Simulation summary

| Crystal | Symmetry | Case | measured | Method | Remark | Result |
|---|---|---|---|---|---|---|
| S5Se3Zr4 | Cm, No. 8 | - | - | PBE+D3(BJ) | - | electron band mass 0.51 m_e |
| RbNiSbO4 | R-3 | - | - | PBE+U | - | unit-cell parameter a 5.276 Å; c-axis length 30.84 Å |
| Pb2Mn3O8 | R-3m | - | - | PBE+U | - | net spin moment 0.7 Bohr magnetons per atom |
| CaHf2O6Pb | Pmm2, No. 25 | - | - | PBE | doubtful: it includes the strain energy of another functional's geometry | formation energy -2.9 eV/atom |
| smithsonite (ZnCO3) | R-3c | -2.4% uniaxial strain along [0001] | unstrained ZnCO3 (R-3c): highest zone-centre phonon = 1408 cm⁻¹ (powder, Raman) | PET-MAD-S 1.6 (machine-learned potential) | without LO-TO splitting | highest optical phonon frequency at Γ 1394 cm⁻¹ |
| NbSi8TaTi6 | Pmm2, No. 25 | - | - | PBE | doubtful: it includes the strain energy of another functional's geometry | formation energy -0.5 eV/atom |
| S2Se2TaW | P3m1, No. 156 | - | - | AM05 | - | calculated band-gap energy 0.0 eV |
| YHfC4 | Pmmm | - | - | PBEsol | - | density of electronic states g(E) within roughly 0.2 eV on either side of the Fermi level 0.208 states/eV per atom |
| Fe2OSe | Cmmm | +2% biaxial strain in the (001) plane, other dimensions held | - | optB86b-vdW+U | - | highest spin moment of any atom 3.524 Bohr magnetons |
| RhAl | P3m1 | - | - | PBE | - | density of electronic states g(E) within roughly 0.2 eV on either side of the Fermi level 0.717 states/eV per atom; average Fermi velocity 4.634 10⁵ m/s; Hill-averaged shear modulus GH 58.05 GPa; Young's modulus (Voigt–Reuss–Hill average) 153.5 GPa; single-crystal elastic constant C11 239.8 GPa; single-crystal elastic constant C12 89.50 GPa |
| BAs | F-43m | on the lattice of BP | unstrained BAs (cubic (zinc blende), F-43m): band gap = 1.82 eV (single crystal, 300 K, UV-visible absorption) | WC | - | calculated band-gap energy 0.9 eV |
| H3MgSn | Cmcm, No. 63 | - | - | PBEsol | - | density of electronic states g(E) within roughly 0.2 eV on either side of the Fermi level 0.170 states/eV per atom |
| InKS2 | R-3m, No. 166 | +1.5% biaxial strain in (0001), no Poisson relaxation | - | PBEsol | without LO-TO splitting | highest optical phonon frequency at Γ 270 cm⁻¹ |
| GaSSeTl | P3m1, No. 156 | +0.75% isotropic strain within the (0001) plane | - | PBE+D3(BJ) | - | calculated band-gap energy 0.1 eV |
| diamond cubic Si | Fd-3m | - | shear modulus = 63.7 GPa (diamond cubic, 300 K, square root of c44(c11-c12)/2 from single-crystal constants), Young's modulus = 170 GPa, C11 = 165.6 GPa (cubic, single crystal), C12 = 63.9 GPa (cubic, single crystal, 298 K), C44 = 79.6 GPa (diamond, single crystal, pure), Poisson's ratio = 0.22 (polycrystal, polysilicon) | SevenNet-l3i5 (machine-learned potential) | - | Hill-averaged shear modulus GH 48.17 GPa; Young's modulus (Voigt–Reuss–Hill average) 123.1 GPa; single-crystal elastic constant C11 141.9 GPa; single-crystal elastic constant C12 67.77 GPa; single-crystal elastic constant C44 57.40 GPa; ν (Hill average) 0.278 |
| beta-Si3N4 | P63/m | - | electronic permittivity = 4, refractive index = 2.05 (β, at 589 nm, least principal value, depends strongly on additives or impurities) | PBE+D3(BJ) | - | average high-frequency dielectric constant 4.249; zero-frequency electronic refractive index (directional average) 2.061; extraordinary minus ordinary refractive index 0.019 |
| Nb4Ta2C3 | C2/m | - | - | r2SCAN | - | mean distance between the tantalum site and the 3 closest atoms 2.189 Å |
| AlP2Sb | R3m, No. 160 | - | - | PBEsol | without LO-TO splitting | highest optical phonon frequency at Γ 479 cm⁻¹ |
| AsBrCaSr | P4/mmm, No. 123 | - | - | PET-MAD-S 1.6 (machine-learned potential) | - | Hill-averaged shear modulus GH 30.57 GPa; Young's modulus (Voigt–Reuss–Hill average) 73.22 GPa; ν (Hill average) 0.198; polycrystalline P-wave velocity 4.510 km/s; transverse elastic wave velocity in the polycrystal 2.768 km/s; Debye temperature from elastic constants 294.7 K |
| Al2As3In | P3m1, No. 156 | cell parameters taken from InAl2P3 | - | PBE | - | electron band mass 0.32 m_e |
| HfTiNb2N4 | Pmm2 | -0.75% biaxial strain in the (001) plane | - | PBEsol | - | unit-cell parameter a 3.058 Å; unit cell dimension b 4.339 Å; c-axis length 6.241 Å; ρ_calc 9.387 g cm⁻³; mean NN distance 2.152 Å; shortest Nb–neighbor distance in the first coordination shell 2.171 Å |
| Mg3B2O6 | Pnnm | -0.75% biaxial strain in the (010) plane | - | WC | - | calculated band-gap energy 5.4 eV |
| Ca2O8P2Sr | R-3m, No. 166 | +3.6% [0001] uniaxial strain, lateral dimensions fixed | - | PBEsol+D3(BJ) | doubtful | harmonic mean of the directional hole effective masses 1.841 m_e |
| GeN4SiZn2 | P21, No. 4 | -0.5% isotropic strain within the (001) plane | - | LDA | - | longest N–X distance (X = first-shell neighbor) 2.026 Å; relative change in the (001) interplanar spacing 0.367 % |